[HSE] bcc Ta: a-axis length = 3.306 Å [experimental value: a = 3.303 Å (bcc, 85 K, powder X-ray diffraction)]
[MS2] Ba2V2Te2O11 (P2_1/m): formation enthalpy = -2.3 eV/atom
[r²SCAN] MnP-type NiSi: bulk modulus B_0 = 183 GPa [experimental value: bulk modulus 165 GPa (powder, 300 K, synchrotron X-ray diffraction in a diamond anvil cell)]
[HSE] CuSO4 (Pnma), at the r2SCAN+D4 geometry (remark: on the structure from r²SCAN+D4, of the electrons alone, at long wavelengths): optical refractive index = 1.74, birefringence magnitude = 0.0204 [experimental value: refractive index 1.733 (chalcocyanite, at 589 nm)]
[vdW-DF2] NbI5 (P-1): computed minimum direct energy gap = 0.82 eV
[r2SCANh] pyrite-type RuS2 (Pa-3): formation enthalpy = -0.8 eV/atom [experimental value: formation enthalpy -48.1 kcal/mol, or -0.695 eV/atom (298 K)]
[r2SCAN+U with independent particles and HSE06's gap, at 589 nm] yttrium iron garnet (Y3Fe5O12), cell and ions relaxed in r2SCAN+U: optical refractive index = 2.16, birefringence magnitude = 0.000 [experimental value: refractive index 2.22 (single crystal, at 1153 nm)]
[revPBE+D3] Ca3WO6 (P21/c): computed minimum direct energy gap = 3.45 eV